At the PBE level, Mo<sub>3</sub>Hf<sub>3</sub>CN<sub>5</sub> (No. 10) shows a volume of 11.2 Å³ per atom.

At the rev-vdW-DF2 level, GeBiSb<sub>3</sub>S<sub>7</sub> (No. 156) shows a volume of 23.9 Å³ per atom.

At the PBEsol level, HfZrO<sub>4</sub> (HZO) (No. 166) shows a mean electron effective mass of 0.84 electron masses.

At the PET-OMAD-S (machine-learned potential) level, Ti<sub>3</sub>ZrSi<sub>4</sub> (No. 6) shows a lowest optical phonon at the zone centre (negative if imaginary) of 161.1 cm⁻¹.

According to LDA, TaZrHf<sub>2</sub>Se<sub>8</sub> (No. 10) (+1% [010] uniaxial strain) has a calculated band gap of 0.00 eV.

According to WC, Fe (iron) (No. 225) has a density of states within about 0.2 eV of the Fermi level of 1.548 states/eV per atom and a mean Fermi velocity of 3.899 10⁵ m/s.

At the PBEsol level, BaPbTi2O6 (P4mm) shows a density of 7.129 g/cm³, a mean distance to the nearest neighbour of 2.070 Å, a lattice constant a of 3.939 Å, a lattice constant c of 8.048 Å and a mean distance from the Pb site to its 12 nearest neighbours of 2.791 Å.

According to PBE+D3(BJ), HfMoS<sub>4</sub> (No. 187) has a volume of 19.2 Å³ per atom.

According to PBEsol, ZnSr<sub>2</sub>N<sub>2</sub> (No. 139) (+2% (100) biaxial strain, out-of-plane dimension fixed) has an energy relative to the unstrained cell of 8.418 meV/atom and a mean in-plane stress, positive in tension of 3.580 GPa.

According to PBEsol, ZnAg (No. 187) has a volume of 15.4 Å³ per atom. When ZnAg (Pm-3m) is measured, the volume is 15.72 Å³/atom (diffraction).

At the r2SCAN level, PbMg<sub>2</sub>Se<sub>2</sub>S (No. 36) shows a density of 4.326 g/cm³, a mean distance to the nearest neighbour of 2.529 Å, a lattice constant a of 12.75 Å, a lattice constant b of 8.045 Å, a lattice constant c of 6.675 Å and a mean distance from the Pb site to its 4 nearest neighbours of 2.934 Å.

At the RPBE level, zinc-blende InP (F-43m) shows a calculated band gap of 0.41 eV. In the lab, it shows a band gap of 1.35 eV (cubic (-43m)).

At the PBEsol level, a freestanding sheet of TeMoO<sub>6</sub> (in-plane ε<sub>xx</sub> = ε<sub>yy</sub> = +3%) shows a mean distance to the nearest neighbour of 1.824 Å and a height between the outermost atoms of 6.173 Å.

According to rev-vdW-DF2, CdTeMoO<sub>6</sub> (No. 113) (biaxially strained by -1.2% in the (001) plane) has a volume of 13.9 Å³ per atom. When unstrained CdTeMoO6 (P-421m) is measured, the volume is 14.07 Å³/atom (293 K, diffraction).

At the CHGNet 0.3.0 (machine-learned potential) level, HfV3O8 (Pmm2) shows a volume of 12.7 Å³ per atom.

At the r2SCAN level, SnZnAc<sub>2</sub> (No. 225) (biaxially strained by -0.5% in the (001) plane) shows a calculated band gap of 0.00 eV.

At the PBEsol level, PbSnO2S (P4/mmm) shows a lowest optical phonon at the zone centre (negative if imaginary) of -165.8 cm⁻¹.

According to PBEsol, Cd<sub>2</sub>CaAs<sub>2</sub> (No. 164) has a volume of 23.4 Å³ per atom. In experiments on it, the volume is 23.99 Å³/atom (diffraction).

According to SevenNet-0 (machine-learned potential), Nb<sub>2</sub>SrBa<sub>3</sub>O<sub>9</sub> (No. 164) has a formation energy of -2.88 eV per atom.

At the MACE-MPA-0 (machine-learned potential) level, Sn<sub>2</sub>HfSiO<sub>8</sub> (No. 65) shows a lowest optical phonon at the zone centre (negative if imaginary) of 114.8 cm⁻¹.

According to HSE06@PBE, Y<sub>2</sub>GaBN<sub>4</sub> (No. 25) has a calculated smallest direct gap of 1.271 eV.

According to HSE06@PBE, GaAlN2 (R-3m) (at 6 GPa) has a calculated band gap of 3.83 eV.

According to PBE0@PBE, Li<sub>6</sub>SiMoO<sub>8</sub> (No. 6) (biaxially strained by -1.5% in the (001) plane) has a calculated band gap of 5.37 eV.

According to PET-OMAD-S (machine-learned potential), beta-molybdenum digermanide (No. 139) (remark: without LO-TO splitting) has a highest zone-center phonon frequency of 250 cm⁻¹.

According to HSE06, AlB3N4 (P-43m) has a calculated smallest direct gap of 4.957 eV.

According to PBE+D3(BJ), Sb<sub>4</sub>Se<sub>3</sub>SI<sub>4</sub> (No. 6) has a shortest distance from Se to its first shell of neighbours of 2.640 Å and a longest distance from Se to its first shell of neighbours of 2.801 Å.

At the HSE06@PBE level, PbSnSi<sub>2</sub>O<sub>8</sub> (No. 6) shows a calculated smallest direct gap of 2.370 eV.

At the PBE+D3(BJ) level, VLiNBr (No. 187) (pressure: 4 GPa) shows a change in volume of -5.061 %.

At the r2SCAN level, SrMnO<sub>3</sub> (strontium manganite) (No. 20) (remark: not the ground state) shows a largest spin moment on one atom of 2.775 μB. When SrMnO3 (C2221) is measured, the ordered moment is 2.27 μB (for Mn, at a low temperature, by neutron diffraction, on a powder).

At the PBE level, ferroelectric LN (No. 161) (-1.2% [0001] uniaxial strain) shows a volume of 10.8 Å³ per atom. Experiment gives unstrained LiNbO3 (R3c) a volume of 10.62 Å³/atom (300 K, diffraction).

According to HSE06@PBE, GeSi<sub>7</sub> (No. 25) (pressure: 3 GPa) has a calculated smallest direct gap of 1.162 eV.

According to PBEsol, Ni<sub>6</sub>PtCo (No. 25) has a calculated band gap of 0.00 eV.